First-principles data

With QSGW with the vertex, we obtain for zincblende MgS (at the r2SCAN geometry) a calculated energy band gap of 5.58 eV.
As measured, NbCo2 (Fd-3m) has a volume of 12.95 Å³/atom (diffraction). Calculations on cubic Laves phase NbCo$_{2}$ with r2SCAN+rVV10 yield a volume of 12.9 Å3/atom.
With vdW-DF-cx, we obtain for Tl$_{3}$AsSe$_{3}$ (space group R3m) an E$_{form}$ of -0.28 eV per atom.
Calculations on AsSeI (space group P2$_{1}$/c) (at the r2SCAN+rVV10 geometry) with mBJ yield a calculated smallest direct band-gap energy E$_{g}$,dir of 1.78 eV.
As measured, NdPO4 (P21/c) has a bulk modulus of 127 GPa (polycrystal). With HSE06+D3, we obtain for monoclinic NdPO$_{4}$ a bulk modulus K of 131 GPa.
When FeB (Pnma) is measured, the Young's modulus is 343 GPa (298 K) and the Poisson's ratio is 0.15. With DFT-LDA, we obtain for beta-FeB a shear modulus of a randomly oriented polycrystal of 139 GPa, an isotropic Young's modulus of 366 GPa, an isotropic Poisson ratio ν of 0.321, an elastic modulus C$_{11}$ of 414 GPa, an elastic modulus C$_{12}$ of 327 GPa and an elastic modulus C$_{13}$ of 224 GPa.
Calculations on C15 Laves phase CeIr$_{2}$ with BLYP yield a volume of 19.5 Å3/atom.
Calculations on theta-Fe$_{4}$Al$_{13}$ with optB88-vdW yield a volume of 14.3 Å3/atom.
Experiment gives MnGeO3 (Pbca) an ordered moment of 4.37 μB (orthopyroxene (enstatite type), for Mn, 1.1 K, first Mn sublattice, neutron diffraction). With rVV10, we obtain for orthopyroxene-type MnGeO$_{3}$ a Mn spin magnetic moment m$_{s}$ of 4.00 Bohr magnetons.
In experiments on Ag2Nb(S2)(P2S6) (Pnma), the volume is 20.92 Å³/atom (diffraction). With r2SCAN+rVV10, we obtain for Ag$_{2}$Nb(S$_{2}$)(P$_{2}$S$_{6}$) (space group Pnma) a volume of 21.0 Å3/atom.
In experiments on NiCl2 (R-3m), the formation enthalpy is -305.33 kJ/mol (298.15 K). Calculations on CdCl2-type NiCl$_{2}$ (space group R-3m) with PET-OMATPES (a learned potential that was trained on r2SCAN), at its own relaxed structure and not DFT's yield an E$_{form}$ of -1.06 eV per atom.
In experiments on Ba2BiInSe5 (Cmc21), a = 4.328, b = 19.117, c = 13.181 Å (293 K, diffraction, on the paper's own axes). With SCAN, we obtain for Ba2BiInSe5 (space group Cmc21) a unit-cell edge length a of 4.338 angstrom, a cell length b of 19.297 angstrom and a lattice constant c of 13.287 angstrom.
Calculations on KAsSe2 (space group Cc) (on the r2SCAN+rVV10 structure) with HISS yield a calculated energy band gap of 2.57 eV.
With AM05, we obtain for LiEuPSe$_{4}$ (space group Ama2) (remark: in its own antiferromagnetic order) a magnetic moment of 0.00 Bohr magnetons per atom.
Measurements on Bi2O3 (P21/c) find a cohesive energy of 1735.6 kJ/mol (298 K, enthalpy of atomisation at 298.15 K). With RPA, we obtain for α-Bi$_{2}$O$_{3}$ (at the r2SCAN geometry) a cohesive energy of 3.78 eV per atom.
Calculations on InI (space group Cmcm) with r2SCAN0 yield a calculated energy band gap of 2.60 eV.
Calculations on Ca5(BO3)3F (space group Cm) (on the r2SCAN structure) with G0W0 from r2SCAN yield a calculated energy band gap of 7.32 eV.
In experiments on V3Ga (Pm-3n), the Debye temperature is 310 K (calorimetric, 0 K value, argon-quenched from 1250 °C). With rev-vdW-DF2, we obtain for A15 V$_{3}$Ga (space group Pm-3n) a longitudinal acoustic velocity (v$_{L}$) of 5.36 km/s, a transverse sound speed c$_{T}$ of 1.49 km/s and a θ$_{Debye}$ of 213 K.
As measured, TlSe (I4/mcm) has a volume of 28.02 Å³/atom (diffraction). Calculations on tetragonal TlSe (space group I4/mcm) with rVV10 yield a volume of 29.9 Å3/atom.
In experiments on Ta2AlC (P63/mmc), the bulk modulus is 251 GPa (by compression in a diamond-anvil cell). With r2SCAN, Reuss's bound at 300 K, we obtain for Ta$_{2}$AlC MAX phase (space group P6$_{3}$/mmc) a bulk modulus K of 201 GPa.
With optB86b-vdW, we obtain for Cr2N (space group P-31m) a magnetic moment of 0.00 Bohr magnetons per atom.
In the lab, MnF2 (P42/mnm) shows a band gap of 9.0 eV (rutile). Calculations on rutile MnF$_{2}$ (space group P4$_{2}$/mnm) (structure from r2SCAN with a Hubbard U correction) with B3LYP yield a calculated smallest direct band-gap energy E$_{g}$,dir of 4.92 eV.
Calculations on NdTe$_{2}$ (space group P4/nmm) with GGA-PBE yield an E$_{form}$ of -1.26 eV per atom.
Experiment gives Tm2S3 (cubic) a band gap of 2.43 eV. With PBE0, we obtain for Tm2S3 (space group Ia-3) (on the r2SCAN structure) (remark: 4f levels left out) a calculated energy band gap of 3.89 eV.
As measured, Mo3Ga (Pm-3n) has a = 4.943 Å (β-W type). With r²SCAN, we obtain for A15 Mo$_{3}$Ga a unit-cell edge length a of 4.941 angstrom.
As measured, SrTe (Fm-3m) has a bulk modulus of 40 GPa. Calculations on NaCl-type SrTe (at the r2SCAN+rVV10 geometry) with RPA yield a bulk modulus K of 37 GPa.
With revPBE+D3, we obtain for Sr$_{5}$Nb$_{4}$O$_{15}$ (space group P-3c1) an electronic contribution to the dielectric constant of 4.83.
Experimentally, YPt3 (Pm-3m) has a = 4.075 Å (ordered Cu3Au type). Calculations on L12 YPt3 (space group Pm-3m) with GGA-PBE yield a unit-cell edge length a of 4.123 angstrom.
Experimentally, AlCl3 (C2/m) has a = 5.914, b = 10.234, c = 6.148 Å (diffraction structure refinement, on the paper's own axes). With optB86b-vdW, we obtain for aluminum trichloride (space group C2/m) a unit-cell edge length a of 5.940 angstrom, a cell length b of 10.281 angstrom, a lattice constant c of 6.122 angstrom and a unit-cell angle β of 108.45 deg.
Experimentally, AuCl3 (P21/c) has a formation enthalpy of -28.3 kcal/mol, or -0.307 eV/atom (298 K). Calculations on AuCl$_{3}$ (space group P2$_{1}$/c) with revPBE (remark: it relaxed far from the starting structure) yield an E$_{form}$ of -0.31 eV per atom.
Experiment gives FeS2 (Pa-3) a bulk modulus of 147.5 GPa (pyrite). Calculations on pyrite FeS$_{2}$ with GGA-PBEsol yield a bulk modulus K of 183 GPa.
Calculations on Sr4V2O4(Se2O5)(SeO3)4 (space group Fdd2) with B3LYP yield an E$_{form}$ of -1.89 eV per atom.